tungsten disulfide, nanosheet, isotropic in-plane strain of -2% | PBEsol+SOC | ionization potential: 5.53 eV
B-niobium(V) oxide [C2/c, no. 15], -1.6% [010] uniaxial strain | DFT (PBEsol) | lattice constant a: 12.83 Å | lattice constant b: 4.808 Å | lattice constant c: 5.583 Å | density: 5.292 g/cm³ | mean distance to the nearest neighbour: 1.860 Å | shortest distance from O to its first shell of neighbours: 1.806 Å [measured: Nb2O5 (C2/c): a = 12.73 Å (crystal structure determination, on the paper's own axes); unstrained Nb2O5 (B, C2/c): density = 5.29 g/cm³ (X-ray)]
bromargyrite (silver bromide), -1% (111) biaxial strain | GW (G₀W₀@LDA) | theoretical band gap: 1.84 eV [measured: unstrained AgBr (Fm-3m): band gap = 2.8 eV (probably optical gap)]
loellingite iron diarsenide | MACE-MPA-0+D3(BJ) (machine-learned potential) | shear modulus (Hill average): 116.5 GPa | Young's modulus (Hill average): 283.0 GPa | Poisson's ratio (Hill average): 0.215 | longitudinal speed of sound in a polycrystal: 6.362 km/s | transverse speed of sound in a polycrystal: 3.834 km/s | elastic Debye temperature: 519.2 K [measured: Debye temperature = 510 K (single crystal, calorimetric, specific heat)]
Hf2Zr3O10 [I4/mmm], -1% biaxial strain in the (001) plane | MACE-MPA-0 (machine-learned potential) | volume: 11.0 Å³/atom
Sr2SnZrO6 [P4/mmm, no. 123] | SevenNet-l3i5 (machine-learned potential) | volume: 14.4 Å³/atom
hafnium disulfide, nanosheet, uniaxial ε = +4% along the shortest lattice translation | HSE06 hybrid DFT | theoretical band gap: 1.78 eV
YSc5GaN7 [Cm, no. 8] | mBJ | theoretical band gap: 1.29 eV
VCuBr2F [P2/m, no. 10] | DFT-LDA | volume: 18.8 Å³/atom
rock-salt lanthanum nitride [Fm-3m, no. 225], +3% (001) biaxial strain | DFT (PBEsol) (remark: without LO-TO splitting) | highest zone-center phonon: 96 cm-1
zinc-blende gallium phosphide | DFT (PBE) | lattice constant a: 5.504 Å | density: 4.012 g/cm³ | mean distance to the nearest neighbour: 2.383 Å [measured: a = 5.45 Å (300 K), density = 4130 kg/m³, or 4.13 g/cm³ (cubic -43m)]
TaVO5 [Cmcm, no. 63] | r2SCAN meta-GGA | longest distance from O to its first shell of neighbours: 1.954 Å
ordered Cd0.5Zn0.5F2, nanosheet, uniaxial strain of +3.6% parallel to the shortest primitive vector, no Poisson relaxation | DFT (PBEsol) | energy relative to the unstrained cell: 5.163 meV/atom | uniaxial stress, positive in tension: 1.581 N/m
Mo3NbC3Si [Immm, no. 71], at the lattice parameters of Ta3NbC3Si | DFT (PBEsol) | theoretical band gap: 0.00 eV
iron monoantimonide [P6_3/mmc, no. 194] | LDA (VWN) | magnetic moment: 0.62 μB/atom
Mg6ZnO7 [R-3m] | DFT-LDA | theoretical band gap: 3.38 eV
titanium dioxide [P3_221, no. 154], +1.6% (0001) biaxial strain | DFT (PBE) | strain normal to the (0001) plane: -2.119 %
rock-salt indium phosphide | PET-OMAD-S (machine-learned potential) | shear modulus (Hill average): 37.85 GPa | Young's modulus (Hill average): 98.11 GPa | energy relative to the zinc blende structure: 182.9 meV/atom | Poisson's ratio (Hill average): 0.296 | longitudinal speed of sound in a polycrystal: 4.689 km/s | transverse speed of sound in a polycrystal: 2.523 km/s [measured: InP (F-43m): shear modulus = 33 GPa, Young's modulus = 86 GPa, Poisson's ratio = 0.36, longitudinal speed of sound = 5.13 km/s, transverse speed of sound = 3.08 km/s]
ordered Ga0.5Al0.5As0.25Sb0.75 [R3m, no. 160], -2.25% strain along the [0001] axis, no transverse cell relaxation | DFT-LDA | electron effective mass: 0.15 m_e
sulvanite-type copper tantalum selenide, +0.8% [111] uniaxial strain | PET-OMat-S (machine-learned potential) | energy relative to the unstrained cell: 0.181 meV/atom | uniaxial stress, positive in tension: 0.315 GPa
MnFe2Pd3Ni6 [Pmm2], +2.4% biaxial strain in the (001) plane | DFT (PBEsol) | lattice constant a: 3.696 Å | lattice constant b: 3.713 Å | lattice constant c: 10.61 Å | density: 9.561 g/cm³ | mean distance to the nearest neighbour: 2.542 Å | shortest distance from Mn to its first shell of neighbours: 2.578 Å
Mg3Zn2O5 [R-3m], at 8 GPa | DFT (PBE) | volume: 9.4 Å³/atom
RbYHf2O6 [P4/mmm, no. 123] | DFT (PBE) | formation energy: -3.17 eV/atom
LiInHf2O6 [R3, no. 146], +1% [0001] uniaxial strain | DFT (PBEsol) | lattice constant a: 5.366 Å | lattice constant c: 14.58 Å | density: 7.872 g/cm³ | mean distance to the nearest neighbour: 2.042 Å | shortest distance from O to its first shell of neighbours: 2.020 Å | longest distance from O to its first shell of neighbours: 2.246 Å
vanadium nitride [P6_3/mmc, no. 194], -1% (0001) biaxial strain | DFT (PBEsol) | volume: 8.3 Å³/atom [measured: unstrained VN (Fm-3m): volume = 8.82 Å³/atom (293 K, diffraction)]
ZrTi6PtSi8 [Pm, no. 6], +0.75% [001] uniaxial strain | PET-OMat-S (machine-learned potential) | energy relative to the unstrained cell: 0.305 meV/atom | uniaxial stress, positive in tension: 0.804 GPa
ordered GaP0.5As0.5 [P3m1, no. 156] | DFT (PBE) | theoretical band gap: 0.61 eV [measured: GaP0.5As0.5 (alloy, F-43m): band gap = 2.0 eV (300 K)]
cadmium aluminate [Imma, no. 74] | DFT (PBEsol) | density: 5.147 g/cm³ | mean distance to the nearest neighbour: 1.889 Å | lattice constant a: 5.791 Å | lattice constant b: 6.058 Å | lattice constant c: 8.475 Å | shortest distance from Cd to another atom: 2.213 Å
AgNbOH3 [P-1, no. 2] | DFT (PBE) | density: 5.136 g/cm³ | mean distance to the nearest neighbour: 1.872 Å | lattice constant a: 4.885 Å | lattice constant b: 5.165 Å | lattice constant c: 6.296 Å | mean distance from the Ag site to its 4 nearest neighbours: 1.898 Å
MnFeCo3Pt3 [P4mm] | DFT (PBEsol) (remark: doubtful: it includes the strain energy of another functional's geometry) | formation energy: -0.09 eV/atom
Sn3S5Se, nanosheet | optB88-vdW (remark: doubtful) | ionization potential: 6.60 eV
Ba2LaTaO6 [C2/m, no. 12], +2% (001) biaxial strain | RPBE (remark: doubtful) | electron effective mass: 0.81 m_e